DFT results

Crystal & Symmetry & Theory & Result & experimental value \\
\hline
Ga1 I1 La1 & P-3m1 & r2SCAN+rVV10 & total magnetic moment per atom 0.00 μB/atom & - \\
Cr1 K2 Na1 O4 & I-4 & r2SCAN+U & maximum atomic magnetic moment μ_max 0.77 μ_B; μ_0M_s 0.00 T; energy by which FM order is favored over the best competing order -1 meV per magnetic atom & - \\
F2 O4 Pb1 Th2 & P-3m1 & r²SCAN & ΔHf -3.59 eV/atom & - \\
Ca1 La1 Mn1 O4 & P4/nmm & r2SCAN+U+rVV10 & maximum atomic magnetic moment μ_max 3.11 μ_B; μ_0M_s 0.00 T; energy by which FM order is favored over the best competing order -9 meV per magnetic atom & - \\
Bi1 Cs2 Na1 O3 & R3m & HSEsol & total magnetic moment per atom 0.00 μB/atom & - \\
Mn3 O12 W2 & P-3 & PBE & cell volume per atom 12.4 A^3/atom & - \\
Ba1 Bi2 O6 Rb1 & Fm-3m & r²SCAN & ΔHf -1.64 eV/atom & - \\
W2Ni3Be & P63/mmc & PBE & modulus of rigidity 125.2 GPa; Young's modulus of elasticity 323 GPa & - \\
Bi1 La1 O1 Se2 & P21/m & r2SCAN+rVV10 & calculated band-gap energy 0.86 eV & - \\
Ba1 Cd1 O2 & P3121 & r2SCAN+rVV10 & cell volume per atom 19.3 A^3/atom & Ba1 Cd1 O2 (Pnma): volume 16.86 Å³/atom (diffraction) \\
Bi2 Te4 Zn1 & P3m1 & r2SCAN+rVV10 & calculated Eg^dir 0.52 eV & - \\
Tb3HO4 & P-6m2 & PBEsol & density 8.48 g/cm3 & - \\
inverse spinel Mg2TiO4 & Imma & r2SCAN+rVV10 & total magnetic moment per atom 0.00 μB/atom & - \\
Ca1 Co2 Si5 & P4mm & r²SCAN & cell volume per atom 14.5 A^3/atom & - \\
SrMnCuAs2 & I-4m2 & r²SCAN & total magnetic moment per atom 0.80 μB/atom & - \\
NiAs-type IrSb & - & r²SCAN & modulus of rigidity 67 GPa; Young's modulus of elasticity 178 GPa & - \\
Mn1 Pt2 Rh1 & P4/mmm & r2SCAN+rVV10 & maximum atomic magnetic moment μ_max 3.97 μ_B; μ_0M_s 0.00 T; magnitude of the spin polarization at the Fermi level 0.0 %; energy by which FM order is favored over the best competing order -60 meV per magnetic atom & - \\
Be1 Cd1 O4 Si1 & I-4 & r²SCAN & ΔHf -2.50 eV/atom & - \\
Cs9 Ni8 O17 & P1 & r²SCAN & density 4.27 g/cm3; signed distance to the hull of all other phases (positive above) 48 meV atom⁻¹; cohesive energy of the solid 3.97 eV/atom; density of states at the Fermi energy 0.14 per eV per atom & - \\
Ga2 Gd4 O1 & I4/mmm & r²SCAN & ΔHf -1.22 eV/atom & - \\
POBrCl4 & Cm & optB86b-vdW & ΔHf -0.85 eV/atom & - \\
CuAl2-type Zr2Rh & - & PBE & total magnetic moment per atom 0.00 μB/atom & - \\
Cd3 Cs1 La1 Te5 & R3m & HSE06 & calculated band-gap energy 1.86 eV & - \\
Al1 La2 Li1 & Fm-3m & r²SCAN & density 4.55 g/cm3; signed distance to the hull of all other phases (positive above) 28 meV atom⁻¹; cohesive energy of the solid 3.48 eV/atom; density of states at the Fermi energy 0.83 per eV per atom & - \\